{"compound": "orthorhombic ordered Mg0.2Cd0.4Zn0.4O", "space_group": "Imm2, no. 44", "method": "r²SCAN", "hole mass (harmonic mean over directions) [m_e]": 0.627, "shear modulus (Hill average) [GPa]": 27.94, "Young's modulus (Hill average) [GPa]": 78.08, "Poisson's ratio (Hill average)": 0.397, "longitudinal speed of sound in a polycrystal [km/s]": 5.366}
{"compound": "trigonal YPO2S", "space_group": "P3m1, no. 156", "method": "TASK", "remark": "doubtful", "electron effective mass [electron masses]": 1.11}
{"compound": "hexagonal LiO", "space_group": "P63/mmc", "system": "+1.6% biaxial strain in the (10-10) plane", "method": "r²SCAN", "calculated smallest direct gap [eV]": 2.658, "lab value": "unstrained LiO (P63/mmc): optical gap 3.0 eV (powder, 295 K, UV/Vis diffuse reflectance)"}
{"compound": "tetragonal Nb2As", "space_group": "I4/mmm, no. 139", "method": "LDA", "density of states within about 0.2 eV of the Fermi level [states/eV per atom]": 0.728}
{"compound": "hexagonal LiAuSn", "space_group": "P63/mmc, no. 194", "method": "r²SCAN", "density of states within about 0.2 eV of the Fermi level [states/eV per atom]": 0.236, "Drude plasma energy (mean over directions) [eV]": 6.457, "Drude plasma energy (in the basal plane) [eV]": 5.676, "Drude plasma energy (along c) [eV]": 7.788, "resistivity times mean free path, ρλ (mean over directions) [10⁻¹⁶ Ω m²]": 13.57, "resistivity times mean free path, ρλ (in the basal plane) [10⁻¹⁶ Ω m²]": 16.12}
{"compound": "HgCd4STe4", "space_group": "R3m", "system": "+1.6% biaxial strain in the (0001) plane", "method": "MACE-MPA-0 (machine-learned potential)", "energy relative to the unstrained cell [meV/atom]": 3.579, "mean in-plane stress, positive in tension [GPa]": 1.014}
{"compound": "hexagonal V2RhC", "space_group": "P63/mmc, no. 194", "method": "HSE06", "calculated band gap [eV]": 0.0}
{"compound": "Ru2Cu", "space_group": "R32", "system": "on the lattice of Ru2Pt", "method": "HSE06", "density of states within about 0.2 eV of the Fermi level [states/eV per atom]": 0.972}